Calculated properties

Within PBE, the (11-20) trigonal copper indium aluminum oxide Cu2InAlO4 surface (space group P-3m1) (film 7.8 angstroms in thickness) is found to have an electron affinity χ of 4.28 eV. The (110) surface of zinc-blende InP (space group F-43m) (4.2 Å film) was studied in r2SCAN, where its electron affinity χ equals 3.52 eV. Experimentally, it has an electron affinity of 4.4 eV ((110) face, derived from the photoelectric threshold).